tetragonal TcIrSn4 (P4/mmm, no. 123) | GGA-PBE | volume: 22.4 Å³ per atom
cubic NiCd4 (Im-3m, no. 229) | r²SCAN | volume: 21.8 Å³ per atom
orthorhombic ZnAl2P4 (Pna21, no. 33) | r²SCAN | volume: 20.3 Å³ per atom
orthorhombic Li2FeInO4 (Pmm2, no. 25) | r²SCAN | volume: 11.7 Å³ per atom
orthorhombic Ca2MgPN (Pmm2, no. 25) | r²SCAN | volume: 18.7 Å³ per atom
orthorhombic PdSnS (Pca21, no. 29) | r2SCAN+rVV10 | volume: 19.3 Å³ per atom
D023 MgAg3 | r²SCAN | volume: 17.4 Å³ per atom [lab value: MgAg3 (Pm-3m): volume 17.34 Å³/atom (diffraction)]
trigonal Hf2In3CCl2 (P-3m1, no. 164) | r2SCAN+rVV10 | volume: 22.2 Å³ per atom
CsSiCl3 (R3m) | r2SCAN+rVV10 | volume: 31.2 Å³ per atom
stannite CuZn2GaS4 | r²SCAN | volume: 19.1 Å³ per atom [lab value: volume 19.03 Å³/atom (299 K, diffraction)]
tetragonal LiMg2AlS4 (I-4, no. 82) | r²SCAN | volume: 21.2 Å³ per atom
cubic Ba2NiPdH6 (Fm-3m, no. 225) | r²SCAN | volume: 12.1 Å³ per atom
monoclinic SrMgZn4P4 (P21/m, no. 11) | r²SCAN | volume: 18.9 Å³ per atom
tetragonal RaCaRh2H6 (P4/mmm, no. 123) | r²SCAN | volume: 11.2 Å³ per atom
rhombohedral Sr3Ag2Te2 (R-3m, no. 166) | r²SCAN | volume: 33.1 Å³ per atom
hexagonal ytterbium dihydride (YbH2) (P-62m, no. 189) | r²SCAN | volume: 10.9 Å³ per atom [lab value: YbH2 (Fm-3m): volume 12.13 Å³/atom (diffraction)]
trigonal CaB8O6 (P-3, no. 147) | r²SCAN | volume: 11.2 Å³ per atom
rhombohedral La2GeI2 (R-3m, no. 166) | rev-vdW-DF2 | volume: 37.1 Å³ per atom [lab value: volume 37.51 Å³/atom (diffraction)]
LaMg2Ga2 (I4/mmm) | r²SCAN | volume: 22.9 Å³ per atom
tetragonal BaHgSiTe4 (I-4, no. 82) | r2SCAN+rVV10 | volume: 35.5 Å³ per atom
Heusler Ru2NbGa (Fm-3m, no. 225) | r2SCAN+rVV10 | volume: 14.5 Å³ per atom
AlB2-type lutetium diboride | r²SCAN | volume: 11.1 Å³ per atom [lab value: volume 11.26 Å³/atom (diffraction)]
Rb2Hg3Se4 (P-1) | r2SCAN+rVV10 | volume: 30.2 Å³ per atom
orthorhombic ordered NaBeAs0.5P0.5 (Pmmn, no. 59) | r²SCAN | volume: 17.9 Å³ per atom
rhombohedral RaSeCl6 (R-3m, no. 166) | r2SCAN+rVV10 | volume: 26.9 Å³ per atom
Be3AsP (I212121) | r2SCAN+rVV10 | volume: 13.8 Å³ per atom
tetragonal NaAlGe (P4/nmm, no. 129) | r2SCAN+rVV10 | volume: 20.9 Å³ per atom [lab value: volume 21.46 Å³/atom (diffraction)]
NaMgZn3P3 (R3m) | GGA-PBEsol | volume: 18.9 Å³ per atom
hexagonal BaNi2Ge (P63/mmc, no. 194) | r²SCAN | volume: 20.5 Å³ per atom
orthorhombic Ca2WO5 (Pna21, no. 33) | r²SCAN | volume: 12.7 Å³ per atom
tetragonal ZrVAs (I4/mmm, no. 139) | GGA-PBEsol | volume: 16.2 Å³ per atom
Th2Al2C3 (Pnnm) | r²SCAN | volume: 15.8 Å³ per atom